First-principles data

TaN (tantalum nitride) (Pm-3m), lattice parameters set to WN values by hybrid DFT (HSE06) => near-Fermi-level density of states (DOS, window half-width ≈ 0.2 eV) 0.553 states/eV per atom
TaNbCo6 (P4/mmm) by HSE12s+SOC => near-Fermi-level density of states (DOS, window half-width ≈ 0.2 eV) 0.298 states/eV per atom
NiPd7 (Fm-3m) by MACE-MPA-0 (machine-learned potential) => lowest zone-center optical phonon frequency (negative if imaginary) 70.64 cm⁻¹
1T-niobium diselenide, +0.75% axial strain in the [1-100] direction by optPBE-vdW => cell volume per atom 23.1 Å³ per atom; vs expt.: unstrained NbSe2 (P-6m2): volume 21.56 Å³/atom (diffraction)
ordered Si0.5Ge0.5 (P3m1), (0001) in-plane biaxial strain of +3% by GFN1-xTB (tight binding) => calculated bandgap 0.28 eV; vs expt.: Si0.5Ge0.5 (alloy, amorphous): optical gap 1.43 eV (film, hydrogenated a-Si,Ge:H, about 50 at.% Ge, magnetron sputtered, Tauc plot)
N3TaVZr (P3) by DFT (r2SCAN) => ρ 9.060 g cm⁻³, average nearest-neighbor distance 2.073 Å, unit-cell parameter a 5.175 Å, length of lattice vector c 5.771 Å, first-shell ⟨d⟩ at the Zr site 2.182 Å
ZrAgSn (F-43m) by DFT (PBEsol) => near-Fermi-level density of states (DOS, window half-width ≈ 0.2 eV) 0.649 states/eV per atom, average vF 4.415 10⁵ m/s, VRH shear modulus G 32.99 GPa, Young's modulus (Voigt–Reuss–Hill average) 89.64 GPa, elastic tensor component C11 136.7 GPa, elastic tensor component C12 90.29 GPa
CoGe2PtSi2 (R-3m) by r2SCAN+rVV10 => cell volume per atom 15.1 Å³ per atom
AlAs4NSb4 (I-4), -0.5% axial strain in the [110] direction by DFT (r2SCAN) => lowest zone-center optical phonon frequency (negative if imaginary) 58.58 cm⁻¹
Co3FeMn2Si6 (C2/m) by DFT (r2SCAN) => calculated bandgap 0.00 eV
NbAs2 (niobium diarsenide) (C2/m) by hybrid DFT (HSE06) => calculated bandgap 0.00 eV; vs expt.: band gap 0 eV (a metal, no gap)
Ag2S2SiTe2Zn (C2) by DFT (PBEsol) => ΔEf -0.28 eV atom⁻¹